Simulation summary

* hafnium nickel silicide HfNi<sub>2</sub>Si<sub>2</sub> (I4/mmm), -1.5% uniaxial strain along [100]: HSE06 hybrid DFT computed energy gap 0.00 eV
* CS14 (R-3m), at 1.5 GPa: PBEsol+D3(BJ) (remark: without LO-TO splitting) highest optical phonon frequency at Γ 1520 1/cm
* samarium iridium palladium silicide Sm<sub>2</sub>Ir<sub>3</sub>PdSi<sub>4</sub> (P-4m2): DFT (PBEsol) net magnetization 1.13 μB per atom
* LaZnSi2 (P21/m), -0.75% uniaxial strain along [100]: AM05 density of states N(E) averaged over approximately E<sub>F</sub> ± 0.2 eV 0.363 states/eV per atom
* In<sub>5</sub>N<sub>3</sub>As<sub>2</sub> (R3m): MACE-MPA-0 (machine-learned potential) bulk elastic modulus 75 GPa
* Ag3Zn2F7 (I4/mmm), at 16 GPa: WC computed energy gap 0.97 eV
* AgCNSe (Pnnm), on the lattice of AgCNS: HSE06 hybrid DFT computed energy gap 3.10 eV
* B<sub>5</sub>AlSb<sub>3</sub>As<sub>3</sub> (P3m1): MACE-MPA-0 (machine-learned potential) lowest Γ-point phonon frequency excluding acoustic modes (imaginary reported as negative) 36.06 1/cm
* IrCo<sub>5</sub>Al<sub>6</sub> intermetallic (Cmmm): r2SCAN meta-GGA enthalpy of formation -0.62 eV per atom
* ditantalum silicide (Ta<sub>2</sub>Si) (I4/mcm), +1.6% uniaxial strain along [100], other dimensions held: PET-MAD-S 1.6 (machine-learned potential) strain-induced change in total energy 4.015 meV atom⁻¹, σ<sub>uniaxial</sub> (tensile > 0) 5.032 GPa
* hafnium cobalt nickel silicide Hf<sub>3</sub>Co<sub>2</sub>Ni<sub>2</sub>Si<sub>5</sub> (Pmm2): DFT (PBEsol) volume per atom 15.0 Å3/atom
* Mn<sub>3</sub>Ir intermetallic (I4/mmm): PBEsol+DMFT largest local d moment surviving at long times in the paramagnet 1.005 μ_B, largest equal-time local magnetic moment of any d shell 2.287 μ_B, quasiparticle mass enhancement 2.249
* silver gold mercury sulfide AgAu<sub>3</sub>Hg<sub>4</sub>S<sub>4</sub> (P-1), +1.5% biaxial strain in the (100) plane: HSE06 hybrid DFT computed energy gap 1.94 eV
* Mn<sub>3</sub>Pd<sub>4</sub>In intermetallic (I4/mmm): MACE-MPA-0 (machine-learned potential) (remark: not the ground state) enthalpy of formation -0.33 eV per atom
* RuCo<sub>3</sub> intermetallic (P4/mmm), on the lattice of MnCo3: DFT (PBEsol) (remark: doubtful) mean distance between the ruthenium site and the 8 closest atoms 2.493 angstrom
* TaRuCoGa intermetallic (P4/nmm): MACE-MPA-0 (machine-learned potential) volume per atom 14.0 Å3/atom
* TiPtSi (P-62m): HSE06 hybrid DFT computed energy gap 0.00 eV
* C<sub>4</sub>H<sub>4</sub>I<sub>2</sub>ZnN<sub>2</sub> (C2/c), on the lattice of C4H4I2HgN2: HSE06+D3(BJ) computed minimum direct energy gap 2.730 eV
* Ti<sub>2</sub>W<sub>10</sub>Al<sub>3</sub>Cu intermetallic (Fmm2), +4.5% biaxial strain in the (001) plane: HSE06 hybrid DFT density of states N(E) averaged over approximately E<sub>F</sub> ± 0.4 eV 0.567 states/eV per atom, strain-induced change in total energy 87.78 meV atom⁻¹, avg. in-plane stress (+ = tension) 19.07 GPa
* YTi<sub>2</sub>Ir<sub>2</sub> intermetallic (I4/mmm): PET-OMat-S (machine-learned potential) lowest Γ-point phonon frequency excluding acoustic modes (imaginary reported as negative) 60.71 1/cm
* CoNiAg2 (P-6m2): r2SCAN meta-GGA (remark: doubtful: it includes the strain energy of another functional's geometry) enthalpy of formation 0.38 eV per atom
* Hf<sub>6</sub>CoGa<sub>2</sub> intermetallic (P-62m), at 16 GPa: DFT (PBEsol) volume per atom 16.7 Å3/atom
* Ca2Ni2O5 (P4/mmm), +1.2% biaxial strain in the (110) plane: HSE06 hybrid DFT strain-induced change in total energy 3.049 meV atom⁻¹, avg. in-plane stress (+ = tension) 3.682 GPa
* sodium gold zirconium telluride NaAu<sub>3</sub>ZrTe<sub>4</sub> (Imm2): r2SCAN meta-GGA enthalpy of formation -0.50 eV per atom
* Os3Al (Fm-3m): PBEsol+SOC density of states N(E) averaged over approximately E<sub>F</sub> ± 0.2 eV 0.972 states/eV per atom
* scandium indium telluride Sc<sub>2</sub>InTe (R-3m): HSE06 hybrid DFT (remark: without LO-TO splitting) highest optical phonon frequency at Γ 241 1/cm
* SbGa<sub>3</sub>Se<sub>4</sub>Te<sub>2</sub> (Cm), +0.8% uniaxial strain along [100]: r2SCAN meta-GGA cell parameter a 13.59 angstrom, length of lattice vector b 3.983 angstrom, c 12.96 angstrom, D<sub>calc</sub> 4.985 g/cm³, average nearest-neighbour interatomic distance 2.464 angstrom, d<sub>min</sub>(Ga–first shell) 2.380 angstrom
* bismuthinite (bismuth sulfide) (Pnma), at 4 GPa: r2SCAN+D3(BJ) volume per atom 23.0 Å3/atom; vs measured: Bi2S3 (Pnma) at ambient pressure: volume = 25.36 Å³/atom (diffraction)
* yttrium niobium oxide Y<sub>3</sub>NbO<sub>7</sub> (Pnma): r2SCAN meta-GGA transverse sound velocity v<sub>t</sub> of the polycrystalline aggregate 3.837 km s⁻¹, Θ<sub>D</sub> (elastic) 536.9 K
* silicon carbide (SiC) (P3m1), -2% uniaxial strain along [1-100]: HSE06 hybrid DFT cell parameter a 3.029 angstrom, c 12.58 angstrom, D<sub>calc</sub> 3.290 g/cm³, average nearest-neighbour interatomic distance 1.861 angstrom, d<sub>min</sub>(C–first shell) 1.860 angstrom, maximum first-shell bond length around carbon 1.887 angstrom; vs measured: unstrained SiC (hexagonal, P63mc): density = 3.21 g/cm³ (293 K)
* Nb2Co2SiGe (P-4m2), -2.4% uniaxial strain along [001]: HSE06 hybrid DFT average lateral strain 0.648 %
* sodium nickel chloride Na<sub>2</sub>NiCl<sub>5</sub> (I4mm): r2SCAN+SOC largest local magnetic moment (spin contribution) 0.850 μ_B, largest magnitude of the atomic orbital moment μ<sub>L</sub> 0.020 μ_B